DFT results

At the DFT-LDA level, ClPSc2 (Fmmm, orthorhombic) shows a calculated bandgap of 0.0 eV.
According to vdW-DF-C09, Br2FeNiP2 (Pm, monoclinic) (at 9 gigapascals) has a calculated bandgap of 0.0 eV.
At the GGA-PBEsol level, layered LiCoO2 (R-3m) (+1.5% uniaxial strain along [0001]) shows a calculated bandgap of 1.0 eV.
At the HSE06 hybrid DFT level, TiO2-II (Pbcn) (-2% uniaxial strain along [010]) shows a calculated bandgap of 4.1 eV. Experimentally, TiO2 (Pbcn) has a band gap of 3.18 eV (powder, nanostructure, valence-loss EELS and UV-VIS diffuse reflectance).
According to optB86b-vdW, AlInN3Y (P2_1, monoclinic) (+3.6% shear, axes [100] and [010]) has a calculated bandgap of 2.0 eV.
According to rVV10+U, BaBiFeO6Sr (F-43m, cubic) (remark: not the ground state) has a calculated bandgap of 0.0 eV.
At the HSE06@PBE level, Cd5SSe5Zn (Pm, monoclinic) shows a calculated bandgap of 1.3 eV.
At the SCAN level, GeO4Si (F-43m, cubic) shows a calculated bandgap of 4.9 eV.